Relaxed structures from a DFT study of Re on Al's site in AlN (P63mc)

They can include metastable forms and reference structures, such as a clean host or a free molecule. Learned potentials proposed many of the starting structures, and made any amorphous part.

A periodic cell (Al31N32Re, charge -1, net moment 3 μB), relaxed in DD-RSH-CAM with forces of up to 0.12 eV/Å left:
64
Lattice="7.7677 2.6908 -4.9791 -1.5535 8.0724 -4.9791 7.7677 2.6908 4.9791" pbc="T T T"
N 7.768 9.848 -8.032
N 4.647 9.864 -8.048
Al 3.104 8.972 -7.453
Al 6.198 8.973 -7.46
N 4.629 6.287 -5.563
N 7.708 6.508 -5.617
N 3.138 8.977 -5.558
N 6.188 9.003 -5.569
N 9.336 8.971 -5.56
N 10.873 11.633 -5.56
Re 7.871 4.386 -5.154
Al 3.078 7.182 -4.979
Al 6.17 7.209 -4.964
Al 9.296 7.157 -4.968
Al 7.767 9.842 -4.991
Al 4.657 9.88 -4.974
Al 10.864 9.863 -4.964
Al 12.426 12.574 -4.968
N 1.548 4.479 -3.083
N 4.638 4.486 -3.062
N 10.88 4.477 -3.052
N 3.093 7.172 -3.079
N 6.192 7.177 -3.064
N 9.305 7.171 -3.07
N 12.394 7.186 -3.095
N 7.762 9.837 -3.102
N 4.653 9.857 -3.082
N 10.854 9.867 -3.061
N 13.948 9.872 -3.094
N 7.763 4.473 -3.004
Al -0.02 3.634 -2.471
Al 3.092 3.578 -2.484
Al 6.212 3.587 -2.496
Al 9.309 3.582 -2.475
Al 1.554 6.266 -2.472
Al 4.645 6.277 -2.486
Al 7.755 6.261 -2.499
Al 10.852 6.276 -2.48
Al 3.108 8.958 -2.471
Al 6.206 8.97 -2.485
Al 9.307 8.954 -2.474
Al 12.41 8.969 -2.48
N 1.829 0.738 -0.67
N 3.107 3.591 -0.593
N 6.2 3.598 -0.569
N 9.315 3.581 -0.556
N 13.732 6.204 -0.638
N 4.642 6.279 -0.59
N 7.742 6.268 -0.571
N 10.819 6.269 -0.589
N 9.317 8.927 -0.578
N 6.203 8.95 -0.594
Al 3.137 1.808 0.024
Al 4.643 4.494 -0.005
Al 7.756 4.48 0.029
Al 10.886 4.482 -0.012
Al 6.189 7.169 -0.005
Al 9.294 7.158 0.005
Al 12.358 7.186 0.018
Al 7.758 9.829 0.022
N 10.888 4.489 1.876
N 7.761 4.476 2.007
Al 9.377 3.546 2.457
Al 6.151 3.564 2.504

A periodic cell (Al31N32Re, charge +1, net moment 3 μB), relaxed in DD-RSH-CAM:
64
Lattice="7.7677 2.6908 -4.9791 -1.5535 8.0724 -4.9791 7.7677 2.6908 4.9791" pbc="T T T"
N 4.66 9.877 -8.053
N 7.773 9.857 -8.039
Al 3.113 8.968 -7.46
Al 6.209 8.975 -7.458
N 4.646 6.286 -5.567
N 7.72 6.384 -5.592
N 3.137 8.972 -5.564
N 6.209 8.985 -5.563
N 9.323 8.975 -5.563
N 10.87 11.655 -5.563
Re 7.803 4.463 -5.08
Al 4.603 4.514 -4.955
Al 3.099 7.18 -4.975
Al 6.16 7.209 -4.955
Al 9.339 7.203 -4.961
Al 4.67 9.873 -4.973
Al 7.767 9.858 -4.975
Al 10.87 9.868 -4.968
Al 12.411 12.527 -4.961
N 1.552 4.485 -3.075
N 4.653 4.488 -3.063
N 7.79 4.471 -3.076
N 10.885 4.483 -3.059
N 3.105 7.176 -3.077
N 6.207 7.18 -3.063
N 9.311 7.169 -3.074
N 12.408 7.185 -3.088
N 4.659 9.866 -3.075
N 7.77 9.853 -3.078
N 10.867 9.87 -3.071
N 13.963 9.878 -3.088
Al 3.1 3.583 -2.481
Al 6.191 3.583 -2.471
Al 9.358 3.566 -2.458
Al 1.565 6.276 -2.479
Al 4.652 6.283 -2.479
Al 7.76 6.3 -2.471
Al 10.867 6.279 -2.479
Al 3.115 8.96 -2.479
Al 6.214 8.976 -2.481
Al 9.325 8.963 -2.481
Al 12.418 8.975 -2.487
N 1.699 0.813 -0.591
N 3.097 3.581 -0.581
N 6.216 3.6 -0.571
N 9.317 3.589 -0.563
N 4.65 6.284 -0.587
N 7.757 6.269 -0.571
N 10.857 6.274 -0.584
N 13.865 6.266 -0.612
N 9.333 8.942 -0.585
N 6.214 8.98 -0.581
Al 3.179 1.802 0.033
Al 4.649 4.499 -0.003
Al 7.768 4.484 0.034
Al 10.881 4.489 0.004
Al 6.196 7.177 -0.003
Al 9.319 7.163 0.006
Al 7.796 9.799 0.033
N 10.887 4.488 1.901
N 7.772 4.481 2.003
Al 6.165 3.577 2.454
Al 9.374 3.557 2.457
Al 7.752 6.325 2.453

A periodic cell (Al31N32Re, charge +1, net moment 1 μB), relaxed in DD-RSH-CAM with forces of up to 0.22 eV/Å left:
64
Lattice="7.7677 2.6908 -4.9791 -1.5535 8.0724 -4.9791 7.7677 2.6908 4.9791" pbc="T T T"
N 4.658 9.87 -8.044
N 7.77 9.864 -8.037
Al 3.111 8.968 -7.46
Al 6.209 8.973 -7.456
N 4.658 6.28 -5.553
N 7.746 6.385 -5.584
N 3.126 8.969 -5.562
N 6.211 8.978 -5.562
N 9.327 8.976 -5.563
N 10.871 11.65 -5.563
Re 7.815 4.452 -5.2
Al 3.103 7.178 -4.968
Al 4.669 9.872 -4.979
Al 7.768 9.857 -4.981
Al 10.872 9.867 -4.963
Al 4.602 4.501 -4.937
Al 6.171 7.216 -4.937
Al 9.34 7.211 -4.946
Al 12.406 12.52 -4.947
N 1.558 4.487 -3.082
N 4.653 4.488 -3.052
N 7.767 4.484 -3.104
N 10.878 4.483 -3.058
N 3.104 7.176 -3.074
N 6.207 7.179 -3.053
N 9.317 7.175 -3.065
N 12.41 7.184 -3.084
N 4.66 9.86 -3.082
N 7.767 9.854 -3.081
N 10.87 9.868 -3.065
N 13.966 9.877 -3.084
Al -0.007 3.644 -2.517
Al 3.102 3.586 -2.477
Al 6.212 3.587 -2.483
Al 9.322 3.586 -2.471
Al 1.563 6.278 -2.478
Al 4.652 6.283 -2.473
Al 7.767 6.28 -2.484
Al 10.868 6.28 -2.477
Al 3.111 8.961 -2.479
Al 6.212 8.973 -2.477
Al 9.324 8.966 -2.481
Al 12.422 8.972 -2.479
N 1.67 0.83 -0.603
N 3.094 3.583 -0.576
N 6.213 3.599 -0.57
N 9.314 3.591 -0.564
N 13.876 6.243 -0.606
N 4.652 6.283 -0.58
N 7.756 6.272 -0.57
N 10.865 6.276 -0.583
N 6.212 8.982 -0.576
N 9.331 8.952 -0.583
Al 3.184 1.813 0.042
Al 4.651 4.498 0
Al 7.764 4.486 0.032
Al 10.882 4.487 -0.002
Al 6.198 7.177 0
Al 9.319 7.164 0
Al 7.789 9.79 0.041
N 10.884 4.491 1.898
N 7.766 4.485 2.012
Al 9.371 3.559 2.433
Al 6.161 3.565 2.461

A periodic cell (Al31N32Re, charge -2, net moment 4 μB), relaxed in HSE06:
64
Lattice="7.7677 2.6908 -4.9791 -1.5535 8.0724 -4.9791 7.7677 2.6908 4.9791" pbc="T T T"
N 7.787 9.824 -8.007
N 4.64 9.855 -8.019
Al 3.085 8.974 -7.439
Al 6.205 8.968 -7.444
N 7.733 6.424 -5.655
N 4.63 6.295 -5.55
N 6.193 8.98 -5.555
N 9.354 8.944 -5.538
N 3.104 8.979 -5.539
N 10.912 11.644 -5.539
Al 4.672 4.491 -4.976
Al 9.283 7.101 -4.951
Al 3.08 7.19 -4.958
Al 6.214 7.161 -4.976
Al 7.781 9.832 -4.995
Al 4.648 9.86 -4.956
Al 10.876 9.865 -4.956
Al 12.473 12.626 -4.951
Al -0.03 7.204 -4.947
Re 7.975 4.364 -4.696
N 1.561 4.478 -3.075
N 4.641 4.486 -3.067
N 3.109 7.173 -3.055
N 6.203 7.19 -3.067
N 12.402 7.202 -3.08
N 7.76 9.841 -3.113
N 4.67 9.863 -3.074
N 10.859 9.875 -3.053
N 13.945 9.874 -3.08
N 10.921 4.487 -3.028
N 9.32 7.198 -3.04
N 7.707 4.52 -2.65
Al 3.097 3.582 -2.483
Al 9.325 3.585 -2.493
Al 4.667 6.274 -2.48
Al 10.871 6.286 -2.465
Al 6.214 8.98 -2.483
Al 9.306 8.985 -2.46
Al 12.411 8.978 -2.466
Al 6.166 3.57 -2.435
Al 1.568 6.25 -2.449
Al 7.758 6.328 -2.435
Al 3.138 8.969 -2.449
N 1.75 0.783 -0.774
N 13.838 6.234 -0.675
N 3.112 3.592 -0.591
N 9.369 3.559 -0.563
N 4.66 6.278 -0.582
N 10.854 6.29 -0.576
N 6.213 8.962 -0.591
N 9.311 8.966 -0.56
N 6.159 3.567 -0.534
N 7.757 6.336 -0.534
Al 7.765 4.486 -0.104
Al 3.067 1.804 0.033
Al 4.636 4.49 0.019
Al 10.91 4.489 -0.016
Al 6.196 7.193 0.019
Al 9.319 7.188 0.023
N 7.759 4.489 1.827
N 10.893 4.503 1.866
Al 9.322 3.587 2.392
Al 6.213 3.605 2.477
Al 7.751 6.27 2.476
